Simulation summary

compound & symmetry & theory & remark & result & experiment \\
\hline
rhombohedral InB5P6 & R3 & GFN1-xTB (tight binding) & - & Hill shear modulus 79.35 GPa; VRH Young's modulus 196.8 GPa; elastic constant C11 242.5 GPa; elastic constant C12 86.49 GPa; elastic constant C13 49.90 GPa; elastic constant C33 277.0 GPa & - \\
cubic magnesium polonide (MgPo) & F-43m & PET-MAD-S 1.6 (machine-learned potential) & - & Hill shear modulus 11.35 GPa; VRH Young's modulus 30.34 GPa; elastic constant C11 40.48 GPa; elastic constant C12 26.19 GPa; elastic constant C44 15.47 GPa; Voigt-Reuss-Hill Poisson ratio ν_VRH 0.337 & - \\
β-gallia & - & GGA-PBEsol & - & Hill shear modulus 72.68 GPa; VRH Young's modulus 190.7 GPa; Voigt-Reuss-Hill Poisson ratio ν_VRH 0.312; aggregate compressional wave velocity VP 6.726 km/s; shear sound speed (polycrystalline) 3.514 km/s; Debye temperature from elastic constants 533.2 K & shear modulus = 79.9 GPa (single crystal, resonant ultrasound spectroscopy), Young's modulus = 228 GPa (β, Voigt average from measured single-crystal stiffnesses), Poisson's ratio = 0.31 (single crystal, resonant ultrasound spectroscopy), Debye temperature = 738 K \\
monoclinic ordered Na3AlAs1.5P0.5 & Cm & PET-OMAD-S+D3(BJ) (machine-learned potential) & doubtful: it relaxed to a cell whose proportions differ from the given one's by over 8% & Hill shear modulus 16.09 GPa; VRH Young's modulus 40.46 GPa; highest Γ-point phonon frequency of the simulation cell 389.6 cm^-1; formation energy referenced to the Ibam phases of Na3AlAs2 and Na3AlP2 0.603 meV/atom; Voigt-Reuss-Hill Poisson ratio ν_VRH 0.257; aggregate compressional wave velocity VP 4.126 km/s & - \\
tetragonal indium monophosphide (InP) & P42/mnm & GGA-PBEsol & - & Hill shear modulus 21.18 GPa; VRH Young's modulus 56.96 GPa; elastic constant C11 75.34 GPa; elastic constant C12 55.92 GPa; elastic constant C13 43.37 GPa & InP (F-43m): shear modulus = 34 GPa, Young's modulus = 89 GPa \\
monoclinic Ga2TeSSe & Cc & PET-OMat-S (machine-learned potential) & - & Hill shear modulus 14.37 GPa; VRH Young's modulus 35.67 GPa; highest Γ-point phonon frequency of the simulation cell 326.1 cm^-1; Voigt-Reuss-Hill Poisson ratio ν_VRH 0.241; aggregate compressional wave velocity VP 3.179 km/s; shear sound speed (polycrystalline) 1.858 km/s & - \\
Sr2HgO2Br2 & C2/m & WC & - & Hill shear modulus 17.76 GPa; VRH Young's modulus 47.45 GPa; Voigt-Reuss-Hill Poisson ratio ν_VRH 0.336; aggregate compressional wave velocity VP 3.488 km/s; shear sound speed (polycrystalline) 1.734 km/s & - \\
Mo2PtRh & P4/mmm & PET-MAD-S 1.6 (machine-learned potential) & - & Hill shear modulus 133.7 GPa; VRH Young's modulus 340.3 GPa; elastic constant C11 351.5 GPa; elastic constant C12 212.7 GPa; elastic constant C13 177.4 GPa; elastic constant C33 404.9 GPa & - \\
rhombohedral Y2In2Se & R-3m & GGA-PBEsol & - & Hill shear modulus 35.83 GPa; VRH Young's modulus 91.35 GPa; elastic constant C11 136.3 GPa; elastic constant C12 48.47 GPa; elastic constant C13 48.94 GPa; elastic constant C33 72.93 GPa & - \\
trigonal Ga6AsSb5 & P3m1 & PET-OMAD-S (machine-learned potential) & - & Hill shear modulus 27.32 GPa; VRH Young's modulus 69.44 GPa; elastic constant C11 91.86 GPa; elastic constant C12 32.13 GPa; elastic constant C13 26.40 GPa; elastic constant C33 100.5 GPa & - \\
cubic Ba2ZrTaO6 & Fm-3m & PET-OMAD-S (machine-learned potential) & - & Hill shear modulus 91.77 GPa; VRH Young's modulus 233.8 GPa; elastic constant C11 345.8 GPa; elastic constant C12 85.50 GPa; elastic constant C44 72.41 GPa; Voigt-Reuss-Hill Poisson ratio ν_VRH 0.274 & - \\
rhombohedral CaPdO3 & R-3 & PET-OMat-S (machine-learned potential) & - & Hill shear modulus 52.52 GPa; VRH Young's modulus 138.4 GPa; elastic constant C11 204.9 GPa; elastic constant C12 125.6 GPa; elastic constant C13 80.72 GPa; elastic constant C33 172.1 GPa & - \\
cubic CaHg3F8 & Pm-3m & GGA-PBEsol & - & Hill shear modulus 18.89 GPa; VRH Young's modulus 53.21 GPa; highest Γ-point phonon frequency of the simulation cell 368.4 cm^-1; formation energy referenced to the Fm-3m phases of CaF2 and HgF2 0.227 meV/atom; Voigt-Reuss-Hill Poisson ratio ν_VRH 0.409; aggregate compressional wave velocity VP 3.952 km/s & - \\
triclinic BaB2SiSe6 & P1 & PET-MAD-S 1.6 (machine-learned potential) & - & Hill shear modulus 24.32 GPa; VRH Young's modulus 60.36 GPa; Voigt-Reuss-Hill Poisson ratio ν_VRH 0.241; aggregate compressional wave velocity VP 3.846 km/s; shear sound speed (polycrystalline) 2.246 km/s; Debye temperature from elastic constants 261.7 K & - \\
Cs5RbAu2Br4 & C2 & GGA-PBEsol & - & Hill shear modulus 5.45 GPa; VRH Young's modulus 14.15 GPa; highest Γ-point phonon frequency of the simulation cell 81.80 cm^-1; formation energy referenced to the Immm phases of Rb3AuBr2 and Cs3AuBr2 1.391 meV/atom; Voigt-Reuss-Hill Poisson ratio ν_VRH 0.298; aggregate compressional wave velocity VP 2.054 km/s & - \\
rhombohedral InAl5P6 & R3 & GFN1-xTB (tight binding) & - & Hill shear modulus 33.06 GPa; VRH Young's modulus 85.54 GPa; elastic constant C11 116.9 GPa; elastic constant C12 50.63 GPa; elastic constant C13 37.23 GPa; elastic constant C33 138.0 GPa & - \\